{"formula": "CsIO3", "sg": "R3m, no. 160", "xc": "PBE", "V/N [Å^3/atom]": 22.2, "experiment": "volume 20.37 Å³/atom (296 K, diffraction)"}
{"formula": "α-KNO3", "sg": "Pnma, no. 62", "xc": "r2SCAN+D3", "remark": "of the electrons alone, at long wavelengths", "refractive index n": 1.45, "n_max − n_min": 0.165, "experiment": "refractive index 1.335 (at 589 nm, lower of two listed indices), size of the birefringence 0.17 (orthorhombic nitre, at 589 nm)"}
{"formula": "B20 RuGe", "sg": "P213", "xc": "PBE0", "calculated band gap [eV]": 1.27, "experiment": "band gap 0.15 eV (B20 cubic, ceramic, electrical resistivity)"}
{"formula": "spinel CdCr2O4", "sg": "Fd-3m, no. 227", "xc": "AM05", "lattice parameter a [Å]": 8.564, "experiment": "a = 8.6 Å (H1_1 (spinel type), diffraction)"}
{"formula": "Cs2Ag2TiS4", "sg": "P42/mcm, no. 132", "case": "on the r2SCAN+rVV10 structure", "xc": "r2SCAN0", "calculated band gap [eV]": 3.23, "experiment": "band gap 2.44 eV (optical absorption)"}
{"formula": "CaMgSiO4 olivine", "xc": "HSE06", "lattice parameter a [Å]": 11.130, "unit-cell edge length b [Å]": 6.365, "unit cell dimension c [Å]": 4.817, "experiment": "a = 11.105, b = 6.381, c = 4.821 Å (diffraction, on the paper's own axes)"}
{"formula": "BaMnF4", "sg": "Cmc21, no. 36", "xc": "LAK", "lattice parameter a [Å]": 4.262, "unit-cell edge length b [Å]": 15.011, "unit cell dimension c [Å]": 6.014, "experiment": "a = 4.237, b = 15.17, c = 6.021 Å (296 K, diffraction, on the paper's own axes)"}
{"formula": "1T-SnS2", "xc": "r2SCAN, Reuss's bound, as under hydrostatic pressure", "compression modulus [GPa]": 12, "experiment": "bulk modulus 27.9 GPa"}
{"formula": "CuN3", "sg": "I41/a", "xc": "BEEF-vdW", "V/N [Å^3/atom]": 19.0}
{"formula": "ZrSiS", "sg": "P4/nmm, no. 129", "xc": "PBE+D3", "lattice parameter a [Å]": 3.514, "unit cell dimension c [Å]": 8.039, "experiment": "a = 3.544 Å (tetragonal)"}
{"formula": "K2AgVS4", "sg": "Fddd, no. 70", "case": "on the r2SCAN+rVV10 structure", "xc": "G0W0@PBE", "calculated smallest valence-to-conduction band separation at the same k-point [eV]": 2.77}
{"formula": "rock salt MnS", "xc": "PBE+U", "Mn spin moment [Bohr magnetons]": 4.45, "experiment": "ordered moment 5 μB (α, for Mn, low temperature, neutron diffraction)"}
{"formula": "Y3Ga5O12", "sg": "Ia-3d, no. 230", "xc": "HSEsol", "compression modulus [GPa]": 186, "experiment": "bulk modulus 175 GPa (garnet, single crystal, from measured elastic constants, Brillouin scattering)"}
{"formula": "matlockite-type PbBrF", "xc": "HSE06+D3", "lattice parameter a [Å]": 4.151, "unit cell dimension c [Å]": 7.509, "experiment": "a = 4.19, c = 7.61 Å (E0_1 type)"}
{"formula": "beta-K2SO4", "xc": "MS2", "remark": "without LO-TO splitting", "highest-frequency Γ mode without LO–TO splitting [1/cm]": 1155, "experiment": "highest zone-centre phonon 1146 cm⁻¹ (powder, Raman)"}
{"formula": "NaCaB5O6(OH)6·5H2O", "sg": "P-1, no. 2", "xc": "rVV10", "isotropic shear modulus [GPa]": 20.0, "isotropic Young's modulus [GPa]": 52.1, "aggregate Poisson's ratio": 0.303, "C11 [GPa]": 84.7, "C12 [GPa]": 22.8, "C13 [GPa]": 25.0}